Simulation summary

Compound; Space group; Case; observed; Functional; Remark; Average volume per atom [Å³ per atom]
Mo3Ru3Ga2; No. 160; under biaxial strain of +3% in the (0001) plane; -; HSE06; -; 14.8
PdTe; No. 186; -; PdTe (P63/mmc): volume = 21.17 Å³/atom (diffraction); PET-OMAD-S (machine-learned potential); doubtful: it relaxed to a cell whose proportions differ from the given one's by over 8%; 26.6